DFT results

mBEEF predicts that trigonal NbMoGe2 (P3m1, no. 156) has a density of states within about 0.2 eV of the Fermi level of 0.510 states/eV per atom. B3PW91 predicts that MgCd3O4 (P-43m) has a computed band gap of 2.1 eV. HSE predicts that PtZr2S3Se3 (P3m1) has a computed band gap of 0.9 eV. SevenNet-0 (machine-learned potential) predicts that monoclinic CaAs2 (C2/m, no. 12) has a formation energy of -0.7 eV/atom. GGA-PBEsol predicts that In5N2As3 (I-4m2) has a volume of 22 Å³/atom. r²SCAN gives rhombohedral Sr2AsCl (R-3m, no. 166) (under biaxial strain of +3% in the (0001) plane) a volume of 32 Å³/atom. GGA-PBEsol predicts that cubic Hf4C (Pm-3m, no. 221) has a volume of 18 Å³/atom. PET-OMat-S (machine-learned potential) gives Ti3Pt4 (I4/mmm) a bulk modulus of 173 GPa. GGA-PBEsol gives tetragonal MgAg6Al (P4/mmm, no. 123) a formation energy of -0.1 eV/atom. rVV10 gives VTe2 (P63mc) a volume of 27 Å³/atom. When VTe2 (C2/m) is measured, the volume is 24.47 Å³/atom (diffraction). GGA-PBEsol predicts that rhombohedral Pb7Se4Te3 (R3m, no. 160) has a volume of 30 Å³/atom. PET-OMAD-S (machine-learned potential) predicts that Hf2Pd3PtAu2 (C222) has a formation energy of -0.8 eV/atom. r²SCAN gives PbTiO3 (P21/m) (+3% biaxial strain in the (100) plane) (remark: without LO-TO splitting) a highest zone-center phonon frequency of 802 cm-1. When unstrained PbTiO3 (tetragonal perovskite, P4mm) is measured, the highest zone-centre phonon is 626.8 cm⁻¹ (ceramic, 300 K, unpolarised Raman). HSE12s gives hexagonal Hf6NiSb2 (P-62m, no. 189) a volume of 21 Å³/atom. DFT-LDA predicts that Mg2Nb2Se7 (C2/m) has a formation energy of -0.6 eV/atom. GGA-PBEsol predicts that In4Al2PN5 (P3m1) has a volume of 15 Å³/atom. HSE predicts that tetragonal B2PSb (P-4m2, no. 115) ([110], [001] shear strain component = +2.25%) has a computed smallest direct gap of 1.288 eV. HSE06+D3(BJ) predicts that romarchite (stannous oxide) (-3% strain applied along the [110] axis) has a lowest optical phonon at the zone centre (negative if imaginary) of 120.5 cm⁻¹. PET-MAD-S 1.6 (machine-learned potential) gives LaAgTe (P4/nmm) (+1.5% uniaxial strain along [100]) (remark: without LO-TO splitting) a highest zone-center phonon frequency of 133 cm-1. GGA-PBEsol predicts that tetragonal CdHg2Zn2Se5 (I-4m2, no. 119) (under biaxial strain of +2% in the (001) plane) has an energy relative to the unstrained cell of 3.227 meV/atom and a mean in-plane stress, positive in tension of 0.983 GPa. HSE predicts that trigonal thallous selenide (P-3m1, no. 164) (remark: without LO-TO splitting) has a highest zone-center phonon frequency of 109 cm-1. GGA-PBEsol predicts that tetragonal WRu2Pd (P4/mmm, no. 123) has an elastic Debye temperature of 483.7 K. mBJ predicts that Al2Se2Te (I41md) has a mean electron effective mass of 0.49 m_e. GGA-PBEsol gives cubic Mg3Y (Pm-3m, no. 221) (remark: without LO-TO splitting) a highest zone-center phonon frequency of 228 cm-1.